{"formula": "InSc4N5", "sg": "C2/m", "case": "substitutional carbon on the nitrogen site (C(N)) (next to 2 In and 4 Sc), sublattice concentration 1/15", "xc": "PBE", "cell length a [angstrom]": 10.66, "b [angstrom]": 3.231, "cell parameter along the c axis [angstrom]": 7.890, "average nearest-neighbor distance at the 6-coordinate dopant site [angstrom]": 2.285, "relative variation of the volume per atom [%]": 0.837}
{"formula": "Ga2InP2As", "sg": "Cm", "xc": "r2SCAN", "orientationally averaged effective hole mass (harmonic average) [m_0]": 0.182}
{"formula": "Pt2Ni3PdFeMn", "sg": "Amm2", "xc": "MACE-MPA-0 (machine-learned potential)", "compression modulus [GPa]": 198}
{"formula": "Cd2SeTe", "sg": "P3m1", "case": "(11-20) surface, 6.7 Å film", "xc": "PET-OMat-S (machine-learned potential)", "specific surface energy [J m⁻²]": 0.19}
{"formula": "WN(10-10)", "sg": "P63/mmc", "case": "thickness t = 9.8 Å", "xc": "PBEsol", "specific surface energy [J m⁻²]": 2.34}
{"formula": "NiRuSi4", "sg": "P4/mmm", "case": "neutral silicon antisite on the nickel site (Si(Ni)), supercell size: 24 atoms", "xc": "PBE", "near-Fermi-level density of states (DOS, window half-width ≈ 0.4 eV) [states/eV per atom]": 0.281}
{"formula": "W2GeSi3(010)", "sg": "Amm2", "case": "thickness t = 9.2 Å", "xc": "MS2", "remark": "doubtful: it includes the strain energy of another functional's geometry", "specific surface energy [J m⁻²]": 2.39}
{"formula": "CoAl3", "sg": "Pm-3m", "case": "Ga substituting for Al, 1 in 24", "xc": "revPBE", "near-Fermi-level density of states (DOS, window half-width ≈ 0.4 eV) [states/eV per atom]": 0.395}
{"formula": "CsAgF3", "sg": "I4/mcm", "xc": "r2SCAN", "cell length a [angstrom]": 6.357, "cell parameter along the c axis [angstrom]": 8.694, "experiment": "a = 6.489, c = 8.52 Å (powder, X-ray diffraction)"}
{"formula": "Bi2O2Se", "sg": "I4/mmm", "case": "neutral interstitial copper atom (Cu(i)), 25-atom supercell, referenced to the pure elements", "xc": "r2SCAN", "remark": "doubtful: it includes the strain energy of another functional's geometry", "E_f [eV]": 1.58}
{"formula": "In2SeS", "sg": "P21/m", "xc": "PBE+D3(BJ)", "V/N [Å³/atom]": 24.4}
{"formula": "MoSeTe", "sg": "P-3m1", "case": "neutral selenium vacancy (V(Se)), (0001) biaxial strain ε = +1.2% (indexed on the ordered crystal's axes), 24 atoms per cell, elemental reference states", "xc": "r2SCAN", "remark": "doubtful: it includes the strain energy of another functional's geometry", "E_f [eV]": 3.35}
{"formula": "tetragonal ZrO2(100)", "case": "thickness t = 3.6 Å", "xc": "HSE06@PBE", "electron affinity χ [eV]": 1.89, "experiment": "ZrO2 (phase not stated): electron affinity 2.5 eV"}
{"formula": "NiCo2Fe3(010)", "sg": "Cmmm", "case": "thickness t = 11.7 Å", "xc": "EAM (force field)", "specific surface energy [J m⁻²]": 1.72}
{"formula": "CuMgSrSb2", "sg": "P3m1", "case": "substitutional silicon on the antimony site (Si(Sb)) (next to 1 Cu and 3 Mg), sublattice concentration 1/12", "xc": "PBEsol", "substitution energy E_sub [eV]": 1.37}
{"formula": "SnMg2SiO6", "sg": "R3", "xc": "PBE", "Hill-averaged shear modulus GH [GPa]": 90.34, "isotropic Young's modulus in the Voigt–Reuss–Hill (VRH) scheme [GPa]": 227.4, "ω_max(Γ) of the simulation cell [cm^-1]": 674.6, "E_mix (ref. MgSiO3 and MgSnO3, both R-3) [meV per atom]": 35.27, "Poisson's ratio νH in the Hill approximation": 0.259, "longitudinal wave velocity of the polycrystalline aggregate [km/s]": 7.680}
{"formula": "Sb4SSe2Te3", "sg": "Cm", "case": "sheet, 2 layers", "xc": "PBE+D3(BJ)", "remark": "doubtful", "electron affinity χ [eV]": 4.71}
{"formula": "MnP-type PdGe", "xc": "PBEsol", "near-Fermi-level density of states (DOS, window half-width ≈ 0.4 eV) [states/eV per atom]": 0.292}
{"formula": "Ni2GeSi", "sg": "P21", "case": "(001) surface, 14.1 Å film", "xc": "PBE", "vacuum work function [eV]": 4.49}
{"formula": "MgZn3Si4O12", "sg": "C2", "xc": "PBEsol", "calculated VBM–CBM gap [eV]": 3.72}
{"formula": "R8 Sn", "xc": "PET-OMat-S (machine-learned potential)", "V/N [Å³/atom]": 32.2, "experiment": "Sn (I41/amd): volume 27.06 Å³/atom (298 K, diffraction)"}
{"formula": "Si7C3Ge4", "sg": "R3m", "case": "substitutional phosphorus on the germanium site (P(Ge)) (next to 4 Si), dopant: P, 25%", "xc": "PBEsol", "cell length a [angstrom]": 3.483, "cell parameter along the c axis [angstrom]": 63.68, "average nearest-neighbor distance at the 4-coordinate dopant site [angstrom]": 2.270, "relative variation of the volume per atom [%]": -3.737}
{"formula": "CdCl2-type MnCl2", "case": "isolated sheet, N = 2 layers", "xc": "rev-vdW-DF2", "remark": "not the ground state", "electron affinity χ [eV]": 4.93}
{"formula": "Au2Ba", "sg": "P6/mmm", "case": "neutral barium vacancy (V(Ba)), supercell size: 36 atoms", "xc": "PBEsol", "near-Fermi-level density of states (DOS, window half-width ≈ 0.4 eV) [states/eV per atom]": 0.284}
{"formula": "Ga6Sb4AsP", "sg": "Cm", "xc": "r2SCAN", "CBM effective mass [m_0]": 0.04}
{"formula": "Al2PAs(11-20)", "sg": "R3m", "case": "thickness t = 9.9 Å", "xc": "HSE06@PBE", "calculated VBM–CBM gap [eV]": 1.56}
{"formula": "Cd3MgO4", "sg": "P-43m", "xc": "PBE+D3(BJ)", "ω_max(Γ) of the simulation cell [cm^-1]": 496.8, "E_mix (ref. CdO and MgO, both F-43m) [meV per atom]": 4.521}
{"formula": "CoFe7N2", "sg": "P4/mmm", "xc": "PET-OMat-S (machine-learned potential)", "V/N [Å³/atom]": 10.8}
{"formula": "Hg3Pd7Ba2O14", "sg": "C2/m", "case": "neutral interstitial boron atom (B(i)), supercell size: 26 atoms", "xc": "r2SCAN", "near-Fermi-level density of states (DOS, window half-width ≈ 0.4 eV) [states/eV per atom]": 0.242}
{"formula": "GeSi5", "sg": "I-4m2", "case": "substitutional boron on the silicon site (B(Si)) (site 1 of 3), sublattice concentration 1/25", "xc": "PBEsol", "cell length a [angstrom]": 3.840, "cell parameter along the c axis [angstrom]": 16.22, "average nearest-neighbor distance at the 4-coordinate dopant site [angstrom]": 2.084, "relative variation of the volume per atom [%]": -2.980}
{"formula": "Sb4SeTe5", "sg": "P2/m", "xc": "rev-vdW-DF2", "calculated HOMO-LUMO gap [eV]": 0.120}
{"formula": "Ti6TaVC4", "sg": "Cm", "case": "W substituting for Ti (site 4 of 4), 1 in 12", "xc": "PBE", "substitution energy E_sub [eV]": 0.91}